Crystal & Symmetry & System & Theory & Remark & Result & expt. \\
\hline
zinc-blende gallium phosphide & - & (1 1 0) surface, slab thickness = 3.8 Å & LDA & - & computed E$_{g}$ 1.74 eV & bulk GaP (zincblende, F-43m): band gap = 2.25 eV (indirect) \\
orthorhombic WK$_{2}$Br$_{3}$Cl$_{3}$ & Fmm2 & - & r²SCAN & - & average nearest-neighbor distance for bromine atoms 2.537 angstrom & - \\
MoTiC$_{2}$ & P$\bar{6}$m2 & (11$\bar{2}$0) surface, slab thickness = 7.1 Å & GGA-PBEsol & - & average nearest-neighbour interatomic distance 2.009 angstrom; film thickness t from the outermost nuclear positions 5.612 angstrom; shortest nearest-neighbor distance 1.947 angstrom & - \\
In$_{3}$GaO$_{6}$ & R3 & neutral antisite indium on the gallium sublattice, 40-site supercell, all Δμ = 0 relative to the elemental phases & PBEsol+D3 & doubtful: it includes the strain energy of another functional's geometry & energy of formation 0.94 eV & - \\
PbSnSTe & R3m & (11$\bar{2}$0) surface, slab thickness = 6.6 Å & GGA-PBE & - & average nearest-neighbour interatomic distance 2.742 angstrom; film thickness t from the outermost nuclear positions 4.614 angstrom; shortest nearest-neighbor distance 2.554 angstrom & - \\
B$_{3}$N$_{2}$As & Imm2 & (1 0 0) surface, slab thickness = 5.7 Å & LDA & - & E$_{vac}$ − E$_{VBM}$ 5.85 eV & - \\
RhPd$_{2}$ & P$\bar{3}$m1 & (0001) surface, slab thickness = 13.5 Å & GGA-PBE & - & workfunction 5.08 eV & - \\
CdSiAs2 & - & (11-20) film, about 8 Å thick (on the ordered crystal's own axes), with Sb for the outermost As & GGA-PBE & - & average nearest-neighbour interatomic distance 2.449 angstrom; height difference Δz between the highest and lowest atoms 8.084 angstrom; d$_{NN}$ between a substituted site and the rest of the film 2.502 angstrom & - \\
lead sesquioxide & P2$_{1}$/c & (0 1 0) surface, slab thickness = 5.8 Å & r²SCAN & doubtful: it includes the strain energy of another functional's geometry & E$_{surf}$ 0.60 J/m^2 & - \\
GaAl3N4 & P3m1 & (11-20) surface, 6.3 Å film & GGA-PBE & - & E$_{vac}$ − E$_{VBM}$ 5.80 eV & - \\
AuCuSb$_{2}$ & P$\bar{3}$m1 & (10$\bar{1}$0) surface, slab thickness = 3.8 Å & GGA-PBEsol & - & D(E) averaged from about 0.2 eV below to about 0.2 eV above E$_{F}$ 0.243 states/eV per atom & - \\
bismuth tellurochloride & P6$_{3}$mc & selenium substitutional on chlorine, 1 out of 8 & LDA & doubtful: the moment doesn't fit the electron count, so bands are partly filled on this k-mesh & computed maximum bandgap in the neighbourhood of the Fermi energy 0.862 eV; computed energy gap between occupied and unoccupied states 0.000 eV & BiTeCl (P63mc): band gap = 0.77 eV (an absorption edge that doping may raise slightly, at 5 K, by infrared transmission, on thin flakes) \\
alpha-quartz germanium dioxide & P3$_{2}$21 & (0001) surface, slab thickness = 19.0 Å & HSE06@PBE & - & E$_{vac}$ − E$_{VBM}$ 9.76 eV & - \\
Cu$_{2}$HfP$_{2}$ & P$\bar{3}$m1 & neutral hafnium-site vacancy, 30-site supercell, all Δμ = 0 relative to the elemental phases & WC & doubtful: it includes the strain energy of another functional's geometry & energy of formation 4.55 eV & - \\
Ni$_{3}$In$_{2}$Sb$_{2}$ & Cm & (0 1 0) surface, slab thickness = 6.1 Å & LDA & - & workfunction 4.67 eV & - \\
Sn$_{2}$S$_{3}$Te & Ima2 & titanium substitutional on tin (next to 4 S and 2 Te), 1 out of 8 & GGA-PBE & - & unit cell dimension a 7.650 angstrom; lattice parameter c 7.555 angstrom; average distance from the dopant site to its 6 nearest neighbors 2.582 angstrom; change in average atomic volume -1.615 % & - \\
Sc$_{2}$GaN$_{3}$ & P$\bar{3}$m1 & cadmium substitutional on gallium, 1 out of 4 & LDA & doubtful & total spin moment m$_{s}$ of the cell 0.181 μB; maximum local spin moment 0.025 μB & - \\
Zr$_{3}$TaSi$_{2}$Ge$_{2}$ & Fmmm & - & GGA-PBE & - & formation energy -0.45 eV/atom & - \\
SnGe & Pmna & (1 0 0) surface, d$_{slab}$ = 4.3 Å, hydrogen termination & PET-MAD-S 1.6 (machine-learned potential) & - & E$_{surf}$ with the bulk solid and H$_{2}$ molecules as reference states 0.458 J/m^2 & - \\
yttrium chloride & C2/m & 2D slab, 1-layer & PET-OMAD-S+D3(BJ) (machine-learned potential) & - & cleaving energy 0.23 J/m^2 & - \\
fluorite-type platinum dialuminide & Fm$\bar{3}$m & - & r²SCAN & doubtful & D(E) averaged from about 0.4 eV below to about 0.4 eV above E$_{F}$ 0.323 states/eV per atom & - \\
KCu3S2 & C2/m & (100) surface, 19.8 Å film & GGA-PBEsol & - & conduction band minimum below the vacuum level 3.14 eV & - \\
TaMoSe4 & Cm & sheet, 2 layers & rev-vdW-DF2 & - & D(E) averaged from about 0.2 eV below to about 0.2 eV above E$_{F}$ 0.610 states/eV per atom & - \\
WSnS$_{2}$Se$_{2}$ & P3m1 & - & r2SCAN+rVV10 & - & D(E) averaged from about 0.4 eV below to about 0.4 eV above E$_{F}$ 0.206 states/eV per atom & - \\
YBiO$_{4}$ & I4$_{1}$/amd & lutetium substitutional on yttrium, 1 out of 4 & r²SCAN & - & unit cell dimension a 7.284 angstrom; lattice parameter c 6.986 angstrom; average distance from the dopant site to its 8 nearest neighbors 2.357 angstrom; change in average atomic volume -0.919 % & - \\
TiRu2Cu & P4/mmm & (110) surface, 4.3 Å film & GGA-PBEsol & - & E$_{surf}$ 2.05 J/m^2 & - \\
CaBe2Ge2-type ThNi$_{2}$P$_{2}$ & - & (1 0 0) surface, slab thickness = 8.1 Å & r²SCAN & - & average nearest-neighbour interatomic distance 2.365 angstrom; film thickness t from the outermost nuclear positions 6.697 angstrom; shortest nearest-neighbor distance 2.193 angstrom & - \\
delta-AuSn & P63/mmc & (11-20) surface, 6.5 Å film & GGA-PBEsol & - & computed E$_{g}$ 0.00 eV & bulk AuSn (B8_1, P63/mmc): band gap = 0 eV (a metal, no gap) \\
Fe$_{6}$CoPtPd$_{2}$Ni$_{2}$ & Cm & - & GGA-PBEsol & - & calculated density 10.54 g/cm³; average nearest-neighbour interatomic distance 2.512 angstrom; unit cell dimension a 7.336 angstrom; b-axis length 7.253 angstrom; lattice parameter c 5.744 angstrom; β (conventional cell) 108.6 degrees & - \\
FeB-type TiSi & Pnma & (100) surface, 6.5 Å film & GGA-PBE & - & E$_{surf}$ 2.29 J/m^2 & - \\
cadmium & - & slab model of the (111) surface, approx. thickness 13 Å, Sb instead of the outermost Cd & GGA-PBEsol & doubtful & height difference Δz between the highest and lowest atoms 10.60 angstrom & - \\
PdSeS & P2$_{1}$/c & - & GGA-PBEsol & - & unit cell dimension a 5.582 angstrom; b-axis length 5.683 angstrom; lattice parameter c 7.540 angstrom & - \\